Simulation summary

1. orthorhombic Ge2SiN4 (space group Imma): MACE-MPA-0 (machine-learned potential) volume 10 Å³/atom
2. monoclinic SnCo3V3GeSi2 (space group Pm): PBEsol density 6.929 g/cm³, mean distance to the nearest neighbour 2.326 Å, lattice constant a 5.396 Å, lattice constant b 3.823 Å, lattice constant c 6.723 Å, β of the conventional cell 94.23 °
3. triclinic CdBaAs2O7 (space group P-1), +3% biaxial strain in the (001) plane: PBEsol volume 15 Å³/atom
4. wurtzite aluminium phosphide (space group P6_3mc): PBE hole mass (harmonic mean over directions) 0.436 m_e, shear modulus (Hill average) 45.32 GPa, Young's modulus (Hill average) 114.9 GPa, elastic constant C11 149.2 GPa, elastic constant C12 56.16 GPa
5. hexagonal FeW4Hf3Gd6 (space group P6_3/mmc): PBE+U magnetic moment 3.1 μB/atom
6. NiGe (space group P63/mmc): MACE-MPA-0 (machine-learned potential) shear modulus (Hill average) 36.82 GPa, Young's modulus (Hill average) 100.9 GPa, energy relative to the Pm-3m structure -227.4 meV/atom
7. monoclinic ordered Ge0.5Si2.5N4 (space group Pm), -3.6% biaxial strain in the (100) plane: LDA calculated smallest direct gap 4.343 eV
8. tetragonal NbAs (niobium arsenide) (space group I4_1md), +1.5% uniaxial strain along [100]: PBEsol volume 17 Å³/atom [experiment: unstrained NbAs (I41md): volume 17.39 Å³/atom (diffraction)]
9. hexagonal NiPdSi (space group P-62m), +4.5% uniaxial strain along [0001], other dimensions held: PBEsol mean distance to the nearest neighbour 2.367 Å, shortest distance from Pd to its first shell of neighbours 2.448 Å, longest distance from Pd to its first shell of neighbours 2.798 Å
10. ordered W0.5Mo0.5O3, freestanding sheet, +0.8% biaxial strain in its plane: PBEsol (remark: doubtful) mean distance to the nearest neighbour 1.768 Å, shortest distance from W to its first shell of neighbours 1.684 Å, longest distance from W to its first shell of neighbours 2.068 Å
11. tetragonal ordered PbHf0.5Ti0.5O3 (space group I4mm), +1% biaxial strain in the (100) plane: PBEsol calculated smallest direct gap 2.542 eV
12. orthorhombic ordered Sn0.5Si0.5O2 (space group Cmmm), -1% uniaxial strain along [100]: HSE06@PBE calculated band gap 3.8 eV